DFT results

Formula, Space group, System, Theory, Remark, Result, experimental value
monoclinic wolframite-type CuWO4, -, -, r²SCAN, not the ground state, V/N 10.9 Å³ per atom, CuWO4 (P-1): volume = 11.10 Å³/atom (diffraction)
Ca4AlCo3O10, Cm, -, r²SCAN, -, ΔEf -2.42 eV/atom, -
Cs4TlICl4, I4/m, -, GGA-PBEsol, -, ⟨ε∞⟩ 3.009; isotropically averaged refractive index n(λ → ∞) 1.735; optical anisotropy Δn (ne − no) 0.134, -
KSrAs, F-43m, -, GGA-PBEsol, -, lowest Γ-point phonon frequency excluding acoustic modes (imaginary reported as negative) 118.4 cm⁻¹; ⟨ε∞⟩ 5.963; isotropically averaged refractive index n(λ → ∞) 2.442; optical anisotropy Δn (ne − no) 0.000, -
TiTaRe2, Pmmm, -, HSE, -, V/N 15.5 Å³ per atom, -
Rb2HgBr3Cl, Cm, -, DFT-LDA, -, calculated band gap Eg 1.81 eV, -
TiTaIn2, P4/mmm, -, r2SCAN+rVV10, doubtful, ⟨vF⟩ 3.965 10⁵ m/s, -
rock-salt ScN, Fm-3m, "+3% biaxial strain in (110), no Poisson relaxation", GGA-PBEsol, without LO-TO splitting, highest Γ-point phonon frequency 265 cm⁻¹, "ScN (Fm-3m): highest zone-centre phonon = 340.7 cm⁻¹ (film, spectroscopic ellipsometry)"
AlNb4, C2/m, -, r²SCAN, -, calculated density 7.507 g/cc; mean nearest-neighbor separation 2.785 angstrom; unit-cell parameter a 13.73 angstrom; unit-cell edge length b 4.648 angstrom; lattice parameter c 2.785 angstrom; lattice parameter β (conventional cell) 97.13 degrees, -
Rb2PdSeS, C2/m, -, r²SCAN, -, calculated density 4.601 g/cc; mean nearest-neighbor separation 2.827 angstrom; unit-cell parameter a 8.397 angstrom; unit-cell edge length b 9.995 angstrom; lattice parameter c 7.459 angstrom; lattice parameter β (conventional cell) 116.4 degrees, -
YAu2Ge2, I4/mmm, at 9 GPa, HSE, -, V/N 18.3 Å³ per atom, -
Ca2AuO2Br, R-3m, under biaxial strain of -1.5% in the (0001) plane, HSE, -, calculated band gap Eg 4.02 eV, -
Si3Ge2Sn, I-4m2, +2.4% uniaxial strain along [001], DFT-LDA, -, V/N 22.7 Å³ per atom, -
Zn2GaPN4, I-4, -, optPBE-vdW, without LO-TO splitting, highest Γ-point phonon frequency 833 cm⁻¹, -
YAgAs, P-6m2, -, TM, -, density of states within about 0.2 eV of the Fermi energy 0.543 states/eV per atom; ⟨vF⟩ 4.538 10⁵ m/s, -
In3S2, C2/m, -, r²SCAN, -, V/N 24.8 Å³ per atom, -
Mn3FeNi2, P4/mmm, under biaxial strain of -3% in the (110) plane, vdW-DF-cx, "doubtful: the cells may be in different spin or electronic states, so their differences needn't come from the stated change", total magnetic moment per atom 1.96 μB/atom, -
PdAgN2, P63/mmc, -, r²SCAN, -, density of states within about 0.2 eV of the Fermi energy 0.831 states/eV per atom, -
ordered Sn0.3Ge0.1Si0.6, R3m, under +1.12% shear between [0001] and [11-20], MS0, -, calculated band gap Eg 0.34 eV, -
Cs2RbInF6, R-3, -, GGA-PBEsol, without LO-TO splitting, highest Γ-point phonon frequency 475 cm⁻¹, -
Ga5AlN4As2, P3m1, -, HSE, -, calculated band gap Eg 0.00 eV, -
Rb2Ag2HfS4, C222, -, HSE, -, V/N 28.4 Å³ per atom, -
Al3B2As5, R3m, -, DFT-LDA, -, calculated band gap Eg 0.56 eV, -
NbMoSe3Te, P3m1, -, DFT-LDA, -, density of states within about 0.2 eV of the Fermi energy 0.516 states/eV per atom, -
CsNa2InCl6, R3, -, DFT-LDA, -, electron band mass 0.64 m_e, -
antiperovskite Gd3AlC, -, under biaxial strain of -2.4% in the (001) plane, HSE, -, calculated band gap Eg 0.00 eV, -
ordered Mg0.5Cd0.5Se, Cm, -, PET-OMat-S (machine-learned potential), -, highest zone-center phonon frequency of the computed cell 280.4 cm⁻¹; ΔH_mix relative to CdSe (F-43m) and MgSe (F-43m) 0.930 meV/atom, -
ZnTe, P6422, uniaxial strain ∥ [0001]: +1.5%, GGA-PBEsol, -, calculated band gap Eg 0.57 eV, "unstrained ZnTe (phase not stated): band gap = 2.26 eV (300 K, direct; zincblende and wurtzite not distinguished)"
CdZnSeTe, Pmm2, under biaxial strain of +1% in the (001) plane, Stillinger-Weber (force field), -, energy relative to the unstrained structure 1.277 meV/atom; mean in-plane stress σ∥ (positive = tensile) 0.726 GPa, -
In2B4P3Sb3, P3m1, -, HSE, -, calculated band gap Eg 0.33 eV, -
Sr2CdO3, P-3m1, -, OFR2, -, V/N 15.5 Å³ per atom, -
ZrAuCu4, F-43m, under biaxial strain of -1.6% in the (111) plane, EAM (force field), -, lowest Γ-point phonon frequency excluding acoustic modes (imaginary reported as negative) 75.39 cm⁻¹, -